ilmenite-type magnesium metagermanate was studied in Boltzmann equation in r2SCAN, where its wave-like tunneling fraction of the lattice thermal conductivity at 300 K from the Boltzmann transport equation with r2SCAN equals 2.00 %, its r2SCAN Boltzmann-transport lattice thermal conductivity anisotropy (highest/lowest direction) at 300 K equals 1.26, its smallest principal value of the lattice thermal conductivity tensor at 300 K from the Boltzmann transport equation with r²SCAN equals 14.46 W/m·K, its mean relative phonon linewidth at 300 K (BTE, r2SCAN) equals 1.20 %, its direction-averaged lattice contribution to the thermal conductivity at 300 K from Boltzmann transport theory at the r2SCAN level equals 16.97 W/m·K and its r²SCAN κ<sub>l</sub>,avg at T = 300 K and grain size d = 20 nm equals 5.63 W/m·K.

Within Boltzmann equation in r2SCAN, tetragonal LaVO4 in I41/amd is found to have a wave-like tunneling fraction of the lattice thermal conductivity at 300 K from the Boltzmann transport equation with r2SCAN of 3.58 %, a r2SCAN Boltzmann-transport lattice thermal conductivity anisotropy (highest/lowest direction) at 300 K of 1.40, a smallest principal value of the lattice thermal conductivity tensor at 300 K from the Boltzmann transport equation with r²SCAN of 7.13 W/m·K, a mode-averaged phonon linewidth normalized by frequency at 300 K with the r2SCAN meta-GGA of 1.8 % and a direction-averaged lattice contribution to the thermal conductivity at 300 K from Boltzmann transport theory at the r2SCAN level of 8.07 W/m·K.

Within Boltzmann equation in r2SCAN, orthorhombic Sc<sub>2</sub>TiO<sub>5</sub> in Cmc2<sub>1</sub>, No. 36 is found to have a wave-like tunneling fraction of the lattice thermal conductivity at 300 K from the Boltzmann transport equation with r2SCAN of 7.08 %, a r2SCAN anisotropy ratio (max/min) of the lattice thermal conductivity κ<sub>L</sub> at 300 K of 1.24, a lattice thermal conductivity along the least conductive direction at 300 K (r2SCAN) of 7.75 W/m·K, a mode-averaged phonon linewidth normalized by frequency at 300 K with the r2SCAN meta-GGA of 2.3 % and a direction-averaged lattice contribution to the thermal conductivity at 300 K from Boltzmann transport theory at the r2SCAN level of 8.94 W/m·K.

cubic Mg<sub>3</sub>ZnO<sub>4</sub> in Pm-3m, No. 221 was studied in Boltzmann equation in r2SCAN, where its wave-like tunneling fraction of the lattice thermal conductivity at 300 K from the Boltzmann transport equation with r2SCAN equals 2.68 %, its r2SCAN Boltzmann-transport lattice thermal conductivity anisotropy (highest/lowest direction) at 300 K equals 1.00, its lattice thermal conductivity along the least conductive direction at 300 K (r2SCAN) equals 23.2 W/m·K, its mean relative phonon linewidth at 300 K (BTE, r2SCAN) equals 1.51 % and its direction-averaged lattice contribution to the thermal conductivity at 300 K from Boltzmann transport theory at the r2SCAN level equals 23.15 W/m·K.

Within Boltzmann equation in r2SCAN, monoclinic CaGe<sub>4</sub>O<sub>9</sub> in C2, No. 5 is found to have a wave-like tunneling fraction of the lattice thermal conductivity at 300 K from the Boltzmann transport equation with r2SCAN of 8.66 %, a r2SCAN Boltzmann-transport lattice thermal conductivity anisotropy (highest/lowest direction) at 300 K of 2.45, a smallest principal value of the lattice thermal conductivity tensor at 300 K from the Boltzmann transport equation with r²SCAN of 3.14 W/m·K, a mean relative phonon linewidth at 300 K (BTE, r2SCAN) of 1.92 %, a direction-averaged lattice contribution to the thermal conductivity at 300 K from Boltzmann transport theory at the r2SCAN level of 4.74 W/m·K and a r²SCAN κ<sub>l</sub>,avg at T = 300 K and grain size d = 20 nm of 2.46 W/m·K.

cubic AgTe<sub>2</sub> in Pa-3, No. 205 was studied in Boltzmann equation in r2SCAN+rVV10, where its wave-like tunneling fraction of the lattice thermal conductivity at 300 K from the Boltzmann transport equation with r2SCAN equals 15.79 % and its mean relative phonon linewidth at 300 K (BTE, r2SCAN) equals 5.77 %.

Within Boltzmann equation in r2SCAN+rVV10, defect chalcopyrite CdAl2Se4 in I-4 is found to have a wave-like tunneling fraction of the lattice thermal conductivity at 300 K from the Boltzmann transport equation with r2SCAN of 1.10 %, a r2SCAN Boltzmann-transport lattice thermal conductivity anisotropy (highest/lowest direction) at 300 K of 1.03, a smallest principal value of the lattice thermal conductivity tensor at 300 K from the Boltzmann transport equation with r²SCAN of 4.80 W/m·K, a mean relative phonon linewidth at 300 K (BTE, r2SCAN) of 1.02 %, a direction-averaged lattice contribution to the thermal conductivity at 300 K from Boltzmann transport theory at the r2SCAN level of 4.84 W/m·K and a direction-averaged lattice thermal conductivity κ<sub>L</sub> for 20 nm grains at 300 K from dispersion-corrected r2SCAN of 1.31 W/m·K.

Within Boltzmann equation in r2SCAN, wolframite-type scandium niobate is found to have a wave-like tunneling fraction of the lattice thermal conductivity at 300 K from the Boltzmann transport equation with r2SCAN of 6.06 %, a r2SCAN Boltzmann-transport lattice thermal conductivity anisotropy (highest/lowest direction) at 300 K of 1.84, a smallest principal value of the lattice thermal conductivity tensor at 300 K from the Boltzmann transport equation with r²SCAN of 5.70 W/m·K, a mean relative phonon linewidth at 300 K (BTE, r2SCAN) of 1.87 %, a direction-averaged lattice contribution to the thermal conductivity at 300 K from Boltzmann transport theory at the r2SCAN level of 8.31 W/m·K and a r²SCAN κ<sub>l</sub>,avg at T = 300 K and grain size d = 20 nm of 4.25 W/m·K.

alpha-silicon nitride was studied in Boltzmann equation in r2SCAN, where its wave-like tunneling fraction of the lattice thermal conductivity at 300 K from the Boltzmann transport equation with r2SCAN equals 0.37 %, its r2SCAN Boltzmann-transport lattice thermal conductivity anisotropy (highest/lowest direction) at 300 K equals 1.31, its smallest principal value of the lattice thermal conductivity tensor at 300 K from the Boltzmann transport equation with r²SCAN equals 139.73 W/m·K, its mean relative phonon linewidth at 300 K (BTE, r2SCAN) equals 0.17 % and its mean phonon thermal conductivity at 300 K calculated with the r2SCAN functional equals 154.0 W/m·K. In experiments on it, the thermal conductivity is 59 W/(m K) (300 K).

Within Boltzmann equation in r2SCAN, rhombohedral CaIn<sub>10</sub>O<sub>16</sub> in R3m, No. 160 is found to have a wave-like tunneling fraction of the lattice thermal conductivity at 300 K from the Boltzmann transport equation with r2SCAN of 9.64 %, a r2SCAN Boltzmann-transport lattice thermal conductivity anisotropy (highest/lowest direction) at 300 K of 1.10, a smallest principal value of the lattice thermal conductivity tensor at 300 K from the Boltzmann transport equation with r²SCAN of 5.32 W/m·K, a mean relative phonon linewidth at 300 K (BTE, r2SCAN) of 1.76 %, a direction-averaged lattice contribution to the thermal conductivity at 300 K from Boltzmann transport theory at the r2SCAN level of 5.69 W/m·K and a r²SCAN κ<sub>l</sub>,avg at T = 300 K and grain size d = 20 nm of 2.06 W/m·K.

hexagonal BaZn(CO<sub>3</sub>)F<sub>2</sub> in P6<sub>3</sub>/m, No. 176 was studied in Boltzmann equation in r2SCAN, where its wave-like tunneling fraction of the lattice thermal conductivity at 300 K from the Boltzmann transport equation with r2SCAN equals 15.00 %, its r2SCAN Boltzmann-transport lattice thermal conductivity anisotropy (highest/lowest direction) at 300 K equals 1.09, its smallest principal value of the lattice thermal conductivity tensor at 300 K from the Boltzmann transport equation with r²SCAN equals 1.82 W/m·K, its mean relative phonon linewidth at 300 K (BTE, r2SCAN) equals 4.20 % and its mean phonon thermal conductivity at 300 K calculated with the r2SCAN functional equals 1.87 W/m·K.

Within Boltzmann equation in r2SCAN, scandium aluminate perovskite is found to have a wave-like tunneling fraction of the lattice thermal conductivity at 300 K from the Boltzmann transport equation with r2SCAN of 5.52 %, a r2SCAN anisotropy ratio (max/min) of the lattice thermal conductivity κ<sub>L</sub> at 300 K of 1.16, a lattice thermal conductivity along the least conductive direction at 300 K (r2SCAN) of 10.87 W/m·K, a mode-averaged phonon linewidth normalized by frequency at 300 K with the r2SCAN meta-GGA of 1.2 % and a direction-averaged lattice contribution to the thermal conductivity at 300 K from Boltzmann transport theory at the r2SCAN level of 11.74 W/m·K.

Within Boltzmann equation in r2SCAN, CdSiP2 in I-42d is found to have a wave-like tunneling fraction of the lattice thermal conductivity at 300 K from the Boltzmann transport equation with r2SCAN of 0.74 %, a r2SCAN Boltzmann-transport lattice thermal conductivity anisotropy (highest/lowest direction) at 300 K of 1.09, a smallest principal value of the lattice thermal conductivity tensor at 300 K from the Boltzmann transport equation with r²SCAN of 12.00 W/m·K, a mean relative phonon linewidth at 300 K (BTE, r2SCAN) of 0.82 % and a mean phonon thermal conductivity at 300 K calculated with the r2SCAN functional of 12.72 W/m·K. Experiment gives it a thermal conductivity of 13.6 W/(m K) (295 K).

Within Boltzmann equation in r2SCAN, α-magnesium sesquicarbide is found to have a wave-like tunneling fraction of the lattice thermal conductivity at 300 K from the Boltzmann transport equation with r2SCAN of 0.73 %, a r2SCAN Boltzmann-transport lattice thermal conductivity anisotropy (highest/lowest direction) at 300 K of 1.40, a smallest principal value of the lattice thermal conductivity tensor at 300 K from the Boltzmann transport equation with r²SCAN of 23.76 W/m·K, a mean relative phonon linewidth at 300 K (BTE, r2SCAN) of 0.78 % and a mean phonon thermal conductivity at 300 K calculated with the r2SCAN functional of 29.2 W/m·K.

trigonal AgBi<sub>4</sub>Te<sub>7</sub> in P-3m1, No. 164 was studied in Boltzmann equation in r2SCAN+rVV10 (remark: relaxed again to a volume 8% larger than its try's), where its wave-like tunneling fraction of the lattice thermal conductivity at 300 K from the Boltzmann transport equation with r2SCAN equals 15.72 % and its mean relative phonon linewidth at 300 K (BTE, r2SCAN) equals 3.50 %.

cubic CuFeCr<sub>4</sub>Se<sub>8</sub> in F-43m, No. 216 was studied in Boltzmann equation in r2SCAN, where its wave-like tunneling fraction of the lattice thermal conductivity at 300 K from the Boltzmann transport equation with r2SCAN equals 1.93 % and its mean relative phonon linewidth at 300 K (BTE, r2SCAN) equals 0.70 %.